First-principles data

When In2GaAlAs3P (Cm) ((001) in-plane biaxial strain of +2.4%, no out-of-plane cell relaxation) is calculated with PET-OMat-S (machine-learned potential), the energy relative to the unstrained cell is 11.96 meV/atom and the mean in-plane stress, positive in tension is 2.944 GPa.
When TiSiC2 (P3m1) ((0001)-plane biaxial strain: +1.2%) is calculated with PET-OMAD-S (machine-learned potential), the energy relative to the unstrained cell is 2.806 meV/atom and the mean in-plane stress, positive in tension is 3.321 GPa.
We ran DFT (PBEsol) on pre-perovskite lead(II) titanate and found that its mean electron mass is 1.03 electron masses.
As measured, Ti (P63/mmc) has a volume of 17.64 Å³/atom (diffraction). We ran DFT (PBE) on fcc titanium and found that its volume is 17.3 Å³ per atom.
We ran r2SCAN+D3(BJ) on NbMo3Se8 (Pmm2) (-1.5% uniaxial strain along [001]) and found that its lattice constant a is 3.358 Å, its lattice constant b is 12.89 Å, its lattice constant c is 5.707 Å, its density is 6.804 g/cm³, its mean distance to the nearest neighbour is 2.528 Å and its shortest distance from Nb to its first shell of neighbours is 2.562 Å.
When Hf3Ge2 (P4/mbm) (+3.6% [110] uniaxial strain, lateral dimensions fixed) is calculated with r2SCAN meta-GGA, the mean distance to the nearest neighbour is 2.744 Å, the shortest distance from Hf to its first shell of neighbours is 2.735 Å and the longest distance from Hf to its first shell of neighbours is 2.880 Å.
When CoCuIn2 (P-6m2) (3 GPa) is calculated with DFT (PBEsol), the change in volume is -2.830 %.
We ran DFT (PBEsol) on Na2NiO2 (Immm) and found that its energy of formation is -1.23 eV per atom.
When TaZrCN (P3m1) (+2.4% [1-100] uniaxial strain, lateral dimensions fixed) is calculated with DFT (PBEsol), the density of states within about 0.2 eV of the Fermi level is 0.734 states/eV per atom, the mean Fermi velocity is 2.927 10⁵ m/s, the energy relative to the unstrained cell is 9.309 meV/atom and the uniaxial stress, positive in tension is 10.91 GPa.
When SrCu2As2 (I4/mmm) is calculated with DFT (PBEsol), the density of states within about 0.2 eV of the Fermi level is 0.392 states/eV per atom, the Drude plasma energy (mean over directions) is 4.036 eV, the Drude plasma energy (in the basal plane) is 4.113 eV, the Drude plasma energy (along c) is 3.878 eV, the resistivity times mean free path, ρλ (mean over directions) is 16.60 10⁻¹⁶ Ω m² and the resistivity times mean free path, ρλ (in the basal plane) is 16.80 10⁻¹⁶ Ω m².
When AlB2N3 (Cm) (+1% uniaxial strain along [001]) is calculated with DFT (PBE), the lowest optical phonon at the zone centre (negative if imaginary) is 158.2 cm⁻¹ and the mean electronic relative permittivity is 4.826.
We ran PBE+D3(BJ) on AlB7N8 (Cmm2) (-1% strain applied along the [100] axis) (remark: doubtful) and found that its mean electron mass is 0.78 electron masses.
We ran DFT (PBEsol) on Pb3ZrTi2O9 (Pmm2) (-1% biaxial strain in the (001) plane) (remark: doubtful) and found that its mean electron mass is 1.09 electron masses.
We ran vdW-DF-cx on C40 chromium disilicide (P6222) and found that its lowest optical phonon at the zone centre (negative if imaginary) is 208.5 cm⁻¹.
When an atomically thin sheet of Mo3SnTe8 is calculated with DFT-LDA (remark: doubtful: it includes the strain energy of another functional's geometry), the energy of formation is -0.08 eV per atom.
We ran PBE+D3 on CdI2-type stannic selenide (-1% strain applied along the [1-100] axis) and found that its energy relative to the unstrained cell is 0.786 meV/atom and its uniaxial stress, positive in tension is -0.895 GPa.